Calculated properties

Formula & Symmetry & Case & Theory & Remark & Calculated band gap [eV] & expt. \\
\hline
chalcostibite CuSbS$_{2}$ & Pnma & geometry optimized at the r²SCAN+rVV10 level & mTASK & - & 1.33 & band gap = 1.5 eV \\
SrBi2O6 & P-31m & - & B3LYP & - & 2.88 & optical gap = 2.0 eV (diffuse reflectance) \\
orthorhombic LiBH$_{4}$ & - & - & BEEF-vdW & - & 7.30 & - \\
empressite (AgTe) & - & geometry optimized at the r²SCAN+rVV10 level & CAM-B3LYP & - & 3.07 & band gap = 0.73 eV (orthorhombic) \\
trigonal strontium niobium oxide (Sr$_{5}$Nb$_{4}$O$_{15}$) & P$\bar{3}$c1 & - & PBE0 & - & 5.23 & band gap = 4.04 eV (powder, diffuse reflectance onset) \\
orthorhombic cesium yttrium cadmium selenide (CsYCdSe$_{3}$) & Cmcm & - & r2SCANh & - & 3.26 & optical gap = 2.54 eV (for light along the 11.1 Å axis, at an unstated temperature, by optical absorption, on a single crystal) \\
cubic ordered Ba$_{0.5}$Sr$_{0.5}$TiO$_{3}$ & Fm$\bar{3}$m & - & B3LYP & - & 3.54 & Ba0.5Sr0.5TiO3 (alloy, Pm-3m): optical gap = 3.96 eV (film) \\
monoclinic B$_{4}$C & Cm & - & r2SCAN+rVV10 & - & 3.19 & B4C (icosahedral, R-3m): band gap = 2.0 eV \\
chalcopyrite LiInTe$_{2}$ & I$\bar{4}$2d & geometry optimized at the r²SCAN+rVV10 level & G0W0@r2SCAN, plus r2SCAN's shift by spin-orbit coupling & - & 2.49 & band gap = 1.46 eV (chalcopyrite) \\
orthorhombic rubidium copper vanadium sulfide (RbCu$_{2}$VS$_{4}$) & Ama2 & - & BEEF-vdW & - & 1.11 & band gap = 1.45 eV (optical measurement) \\
hauerite (MnS2) & Pa-3 & - & OFR2 & - & 0.40 & band gap = 2.0 eV (approximate value quoted from Zhou et al.) \\
matlockite-type PbBrF & - & - & hybrid DFT (HSE06) & - & 3.59 & - \\
hexagonal La$_{2}$O$_{2}$S & - & single point on the r2SCAN geometry & hybrid DFT (HSE06) & - & 4.11 & - \\
skutterudite IrSb$_{3}$ & - & single point on the r2SCAN geometry & hybrid DFT (HSE06) & - & 0.69 & - \\
rutile-type NiF$_{2}$ & - & - & BLYP & - & 1.38 & band gap = 9.0 eV \\
orthorhombic YFeO3 & Pnma & on the r2SCAN+U structure & r2SCAN+DMFT on the frontier bands at 600 K, paramagnetic & - & 1.40 & band gap = 2.58 eV (indirect, n-type) \\
monoclinic H$_{4}$B$_{2}$O$_{4}$ & P2$_{1}$/c & - & vdW-DF-cx & - & 4.68 & - \\
ZnAl$_{2}$O$_{4}$ spinel & Fd$\bar{3}$m & single point on the r2SCAN geometry & G0W0@HSE06 & - & 7.60 & - \\
monoclinic thallium telluride (Tl$_{2}$Te) & C2/c & - & rev-vdW-DF2 & - & 0.52 & - \\
Cs2ZnGe3S8 & P21/c & - & r2SCAN0 & it relaxed far from the starting structure & 4.34 & Cs2ZnGe3S8 (phase not stated): band gap = 3.32 eV \\
tetragonal γ-LiAlO$_{2}$ & - & - & BEEF-vdW & - & 4.85 & - \\
monoclinic gallium bromide (GaBr$_{3}$) & P2$_{1}$/c & - & HSE06+D3 & - & 4.48 & - \\
BaIn2O4 & P21/c & - & rVV10 & - & 1.11 & band gap = 2.8 eV (monoclinic, powder, diffuse reflectance) \\
trigonal ZrSeS & P3m1 & geometry optimized at the r²SCAN+rVV10 level & CAM-B3LYP & - & 3.84 & ZrSeS (alloy, P-3m1): band gap = 1.32 eV (optical absorption) \\